- Sr2Ag2Ga [C2/c, No. 15]: DFT (PBEsol) V/N 25.6 Å^3/atom
- HfZrPd12In2 [I4/mmm, No. 139]: PET-OMat-S (machine-learned potential) V/N 16.3 Å^3/atom
- Sc3O [R-3c, No. 167]: MACE-MPA-0 (machine-learned potential) V/N 17.8 Å^3/atom
- In2GaAlTe4 [C2, No. 5]: DFT (r2SCAN) V/N 33.8 Å^3/atom
- molybdenum hemicarbide [Pnnm, No. 58]: r2SCAN+D3(BJ)-ATM V/N 12.3 Å^3/atom
- Mo2O2ICl7 [P1, No. 1]: vdW-DF-C09 V/N 22.6 Å^3/atom
- FeTeO3F [P21/c, No. 14]: hybrid DFT (HSE06) (remark: not the ground state) V/N 13.5 Å^3/atom [expt.: volume 13.11 Å³/atom (293 K, diffraction)]
- RbNaCuSb [P21/m, No. 11]: DFT (r2SCAN) V/N 29.3 Å^3/atom
- Cs3KIn6 [I-4m2, No. 119]: DFT (PBEsol) V/N 38.2 Å^3/atom
- iron germanium telluride [P63/mmc, No. 194]: r2SCAN+rVV10 V/N 19.5 Å^3/atom
- ScRhSi3 [Cmmm, No. 65]: DFT (PBEsol) V/N 16.2 Å^3/atom
- MgCd2ZnTe4 [Cm, No. 8]: DFT (PBEsol) V/N 32.4 Å^3/atom
- Fr2PoCl4Br2 [I4/mmm, No. 139]: DFT (PBEsol) V/N 34.7 Å^3/atom
- Ta3MoRu10Co2 [I4/mmm]: SevenNet-0 (machine-learned potential) V/N 14.5 Å^3/atom
- SrMg2Bi2 [C2/m, No. 12]: r2SCAN+D4 V/N 31.6 Å^3/atom
- Mg2SeTe [I-42d, No. 122]: DFT (PBEsol) V/N 29.5 Å^3/atom
- Al2Ga2PAs2Sb [P1, No. 1]: hybrid DFT (HSE06) V/N 23.6 Å^3/atom
- NbNi2Al [P4/mmm, No. 123]: DFT (r2SCAN) V/N 12.8 Å^3/atom
- SrMg2SnSi [I4mm, No. 107]: r2SCAN+D3(BJ)-ATM+SOC V/N 24.9 Å^3/atom
- Ba3Pd2Zn4 [C2/m, No. 12]: PET-OMat-S (machine-learned potential) V/N 28.0 Å^3/atom
- SrMgAg [P4/nmm, No. 129]: DFT (PBEsol) V/N 27.5 Å^3/atom
- Fe2As2SbP [C2/m, No. 12]: DFT (r2SCAN) V/N 15.5 Å^3/atom
- MgZn2CdO4 [Pmmm, No. 47]: SevenNet-0 (machine-learned potential) V/N 11.0 Å^3/atom
- RbIrPoO6 [P312, No. 149]: hybrid DFT (HSE06) V/N 17.8 Å^3/atom